Calculated properties

We ran r2SCAN+SOC on hexagonal Ir₃Co₂Ti₃ in P6̄2m (ε_[0001] = -3.6%, uniaxial) and found that its computed VBM–CBM gap is 0.00 eV.
When AlPt5P in P4/mmm is calculated with HSEsol, the computed VBM–CBM gap is 0.00 eV.
When orthorhombic GaRu₃NbTi in Amm2 is calculated with HISS, the computed VBM–CBM gap is 0.00 eV.
We ran hybrid DFT (HSE06) on hexagonal Cu₄PdSr in P6̄m2 (remark: without LO-TO splitting) and found that its top zone-centre optical mode is 221 cm⁻¹.
When HSbS2 in C2/m is calculated with rVV10, the lowest zone-center optical phonon frequency (negative if imaginary) is -26.62 cm⁻¹.
In the lab, unstrained BaSe3 (P-421m) shows a band gap of 1.6 eV (powder, optical absorption edge). We ran PBE0 on tetragonal BaSe₃ in P4̄2₁m (lattice parameters set to BaTe₃ values) and found that its computed VBM–CBM gap is 2.44 eV.
We ran DFT (r2SCAN) on orthorhombic AlNi₂Er₂ in Immm and found that its electronic DOS in a window of about ±0.2 eV centered on the Fermi energy is 0.899 states/eV per atom, its spin polarisation near the Fermi level is -31.64 % and its maximum local spin moment is 2.910 μB.
We ran hybrid DFT (HSE06) on CsLuO2 in P63/mmc and found that its ΔH_f is -2.67 eV atom⁻¹.
We ran vdW-DF3-opt2 on LiZrPtIn in F-43m (remark: without LO-TO splitting) and found that its top zone-centre optical mode is 366 cm⁻¹.
We ran OFR2 on MgScCu4 in F-43m (+2% uniaxial strain along [111]) and found that its electronic DOS in a window of about ±0.2 eV centered on the Fermi energy is 0.521 states/eV per atom, its ΔE vs. the undeformed cell is 2.607 meV/atom and its applied uniaxial stress (σ > 0 for tension) is 3.527 GPa.
When tetragonal Cu₂NiW in P4mm is calculated with hybrid DFT (HSE06), the bulk modulus B_0 is 189 GPa.
When MgYAuGa in F-43m is calculated with DFT-PBEsol, the bulk modulus B_0 is 81 GPa.